Computed values

Task: estimate the r2SCAN result for ScTiGa2 (Pmm2) (remark: doubtful: it includes the strain energy of another functional's geometry).
Answer: formation energy -0.30 eV per atom

Task: estimate the PBE result for orthorhombic AuHgSn8 (C222, #21) (uniaxial [100] strain of -0.8%).
Answer: theoretical band gap 0.00 eV

Q: What does PBEsol give for In5AlP6 (P-4m2) (remark: without LO-TO splitting)?
A: The highest zone-center phonon frequency is 405 cm⁻¹.

Task: estimate the r2SCAN result for wurtzite gallium arsenide (uniaxial [1-100] strain of -2.4%).
Answer: volume 22.6 Å³ per atom
Experiment gives unstrained GaAs (F-43m) a volume of 22.59 Å³/atom (diffraction).